Compound	Space group	Case	Theory	Remark	Result	experiment
Ni3Cd	Pmm2	-	r2SCAN	doubtful	volume 12.7 Å³/atom	-
cubic perovskite BaNbO3	Pm-3m, #221	under 2 GPa pressure	HSE06	-	DOS within ~0.2 eV of EF 0.170 states/eV per atom	-
Pd2Pt4Ge3	Amm2	-	optB86b-vdW	-	calculated bandgap energy 0.00 eV	-
MnFe3Al2	Cmmm, #65	under 4 GPa pressure	PBEsol+DMFT	-	maximum long-time d-shell magnetic moment in the paramagnetic phase 1.892 μB; largest instantaneous d-shell moment m_inst 2.566 μB; quasi-particle mass in units of the bare band mass 2.859	-
CoAu2SnIn	P3m1, #156	ferromagnetic (10-10) sheets with alternating magnetization	PBEsol	-	calculated density 12.18 g/cm^3; mean nearest-neighbour distance 2.658 Å	-
RbTaP2O8	C2/m, #12	+0.5% strain applied along the [001] axis	r2SCAN	-	volume 15.9 Å³/atom	-
K2NiF4-type calcium orthogermanate	-	-1.5% (001) biaxial strain	HSE06	-	calculated direct gap Eg,dir 5.807 eV; reciprocal of the direction-averaged inverse hole effective mass 1.237 m0; strain energy 4.778 meV per atom; half-trace of the in-plane stress tensor (compression negative) -4.220 GPa	-
InAl3SbAs3	P3m1, #156	-1% (0001) biaxial strain	PET-MAD-S 1.6 (machine-learned potential)	-	volume 25.4 Å³/atom	-
ramsdellite titanium dioxide	Pnma, #62	+2% (100) biaxial strain	GFN1-xTB (tight binding)	-	calculated direct gap Eg,dir 2.050 eV	unstrained TiO2 (anatase, I41/amd): smallest direct gap 3.98 eV (experiment quoted from earlier work)
UCu2Si2	I4/mmm, #139	-	PET-OMat-S (machine-learned potential)	-	shear modulus (VRH average) 68.26 GPa; Hill-averaged Young's modulus 172.2 GPa; elastic modulus C11 190.3 GPa; elastic modulus C12 67.65 GPa; elastic modulus C13 95.28 GPa; elastic modulus C33 190.6 GPa	-
SiSSe	P21/c, #14	-2% strain applied along the [001] axis	LDA	-	reciprocal of the direction-averaged inverse hole effective mass 1.472 m0; strain energy 1.709 meV per atom; σ (uniaxial, tension positive) -0.916 GPa	-
CrCo2Ge	P4/mmm, #123	under 2 GPa pressure	r2SCAN	-	volume 11.5 Å³/atom	-
Cu2MoO4	C2/c, #15	-	evGW0@r2SCAN	-	calculated bandgap energy 1.89 eV	-
Ba2TiNbO6	P4/mmm, #123	-	PBEsol	-	formation energy per atom -3.09 eV atom⁻¹	-
Cd7MgSeTe7	R3m, #160	-	PBEsol	-	reciprocal of the direction-averaged inverse hole effective mass 0.181 m0	-
MgSnO3 (magnesium metastannate)	P4mm, #99	-	rev-vdW-DF2	-	CBM effective mass 0.21 m0	-
GaB5P6	P3m1, #156	+3% (10-10) biaxial strain	GFN1-xTB (tight binding)	-	DOS within ~0.4 eV of EF 0.117 states/eV per atom; strain energy 22.80 meV per atom; half-trace of the in-plane stress tensor (compression negative) 8.127 GPa	-
Sr2FeCuP2	P-6m2	-	HSE06	not the ground state	formation energy per atom -0.78 eV atom⁻¹	-
GaAl2As3	P3m1	-	HSE06	-	calculated direct gap Eg,dir 2.050 eV; reciprocal of the direction-averaged inverse hole effective mass 0.229 m0	-
HfTa2TiO8	P2/m, #10	-	r2SCAN	-	mean distance d_avg of the 6 nearest atoms from the Ta site 2.029 Å	-
Cd5Zn2Se7	R3m, #160	-	r2SCAN	-	calculated bandgap energy 1.07 eV	-
ScTa2Ga4	I4/mmm, #139	fixed ScV2Ga4 cell	HSE06	-	incompressibility 218 GPa	-
LuTaS4	P2/m, #10	fixed ScTaS4 cell	r2SCAN+D3(BJ)	-	incompressibility 47 GPa	-
TaGe2 (tantalum digermanide)	P6222, #180	-	MS1	-	volume 15.7 Å³/atom	volume 15.79 Å³/atom (diffraction)
Zr2IrNi3	R-3m, #166	-	RPA@r2SCAN	-	formation energy per atom -0.55 eV atom⁻¹	-
Mo2Ni7	C2/m, #12	-	LDA	-	reflectance at 589 nm 69.25 %; index of refraction at 589 nm 3.306; extinction coefficient at 589 nm 4.947; index of refraction at 193 nm 0.979; extinction coefficient at 193 nm 1.895	-
Li2ThAs2	P-3m1, #164	-	DD-r2SCANH	-	calculated direct gap Eg,dir 2.067 eV	-
KNbS2	P-6m2, #187	-	r2SCAN	-	calculated direct gap Eg,dir 1.374 eV	-
NiCuAl2	P4/mmm, #123	-	WC	-	DOS within ~0.2 eV of EF 0.234 states/eV per atom; Fermi velocity averaged over the Fermi surface 9.003 10⁵ m/s	-
CaPbSn2Te4	Imma, #74	ordered, space group Imma, 46% unlike pairs	PET-OMAD-S (machine-learned potential)	-	formation energy per atom -0.63 eV atom⁻¹	-
FeSbSe	P21/c, #14	-1.2% (001) biaxial strain	HSE06	-	calculated direct gap Eg,dir 1.529 eV; strain energy 4.841 meV per atom; half-trace of the in-plane stress tensor (compression negative) -3.693 GPa	-
Mg2C	Fm-3m	-2% uniaxial strain along [111]	HSE06	-	calculated bandgap energy 1.35 eV	-